rhombohedral ordered VSi0.75Ge0.25 (R3, no. 146) by r2SCAN -> formation energy -0.40 eV per atom
cubic Na3SeO4F (P-43m, no. 215) by MS2 -> calculated Eg^dir 4.840 eV
trigonal Pt2TiSe6 (P-3m1, no. 164), pressurized to 8 GPa by LDA (VWN) -> density of states N(E) averaged over approximately EF ± 0.2 eV 0.294 states/eV per atom
trigonal ordered Cs0.5K0.5Se0.5S0.5 (P3m1, no. 156) by HSE06 -> volume 38.6 A^3/atom
monoclinic BiLaCs2S4 (P2/m, no. 10) by vdW-DF-cx -> formation energy -1.59 eV per atom
cubic GaP (Pa-3, no. 205) by r2SCAN -> volume 18.7 A^3/atom [experiment: GaP (F-43m): volume 20.24 Å³/atom (diffraction)]
tetragonal NiVBaP2 (I-4m2, no. 119), +1.6% (110) biaxial strain, out-of-plane dimension fixed by r2SCAN -> wavenumber of the lowest-lying optical phonon at the Brillouin zone centre (negative if imaginary) 73.31 1/cm
orthorhombic SnNi2Co2Y (Cmmm, no. 65) by r2SCAN -> theoretical density 7.882 g/cm^3, mean nearest-neighbor separation 2.539 angstrom, unit cell dimension a 4.955 angstrom, b-axis lattice constant 9.160 angstrom, lattice parameter c 4.112 angstrom, mean interatomic distance between nickel and its 8 nearest neighbouring atoms 2.498 angstrom
tetragonal ordered Zn2AsI0.5Br0.5 (I-4, no. 82), (100) in-plane biaxial strain of +0.8% by GW (G0W0 from HSE06) -> calculated band gap Eg 2.57 eV
orthorhombic CsCN (Pmmn, no. 59) by HSE06+BSE -> binding energy of the first direct exciton 3.034 eV, energy of the lowest optically active exciton 3.753 eV, refractive index at λ = 589 nm from the Bethe–Salpeter equation 1.582
hexagonal InZnTi4N2 (P-6m2, no. 187), -3% [1-100] uniaxial strain, lateral dimensions fixed by rMS-RPBEl -> density of states N(E) averaged over approximately EF ± 0.2 eV 0.445 states/eV per atom
rhombohedral Al4C3 (R-3m), -4.5% uniaxial strain along [1-100], other dimensions held by HSE06 -> calculated band gap Eg 1.72 eV [experiment: unstrained Al4C3 (R-3m): band gap 2.0 eV (approximate value)]
monoclinic ordered AcLuTe2.5S0.5 (Cm, no. 8) by r2SCAN -> calculated band gap Eg 0.45 eV
monoclinic ordered MgScMo0.5W0.5O4 (C2/m, no. 12) by r2SCAN+D3(BJ) (remark: not the ground state; doubtful) -> electron effective mass m* 0.36 mₑ
hexagonal Mn2Ge (P63/mmc, no. 194), applied [0001]–[11-20] shear of +3% by HISS (remark: doubtful) -> strain energy 1.161 meV/atom, shear stress τ 0.684 GPa
orthorhombic ordered Si0.5Ge0.5 (I212121, no. 24) by HSE12 -> calculated band gap Eg 1.17 eV [experiment: Si0.5Ge0.5 (alloy, amorphous): optical gap 1.43 eV (film, hydrogenated a-Si,Ge:H, about 50 at.% Ge, magnetron sputtered, Tauc plot)]
hexagonal AlPtTi (P63/mmc, no. 194), uniaxial strain ε = -1.2% along [11-20] by r2SCAN -> wavenumber of the lowest-lying optical phonon at the Brillouin zone centre (negative if imaginary) 88.38 1/cm
CdRhNiIn (F-43m) by HISS -> volume 15.5 A^3/atom
baddeleyite-type HfO2, pressurized to 6 GPa by r2SCAN -> volume 11.2 A^3/atom [experiment: HfO2 (P21/c) at ambient pressure: volume 11.53 Å³/atom (diffraction)]
monoclinic TaTi3Ge2 (P2/m, no. 10) by MACE-MPA-0 (machine-learned potential) -> highest Γ-point phonon frequency of the simulation cell 275.1 1/cm
monoclinic ordered Sn0.1Ge0.9 (Cm, no. 8) by PBEsol (remark: without LO-TO splitting) -> highest optical phonon frequency at Γ 279 1/cm
rhombohedral AuNa3Se2 (R-3c, no. 167) by MS2 (remark: doubtful: it includes the strain energy of another functional's geometry) -> formation energy -0.89 eV per atom
Cd5S4Se (I-4) by mBJ -> electron effective mass m* 0.23 mₑ
rhombohedral TlAsTe2 (R3m, no. 160) by r2SCAN (remark: without LO-TO splitting) -> highest optical phonon frequency at Γ 173 1/cm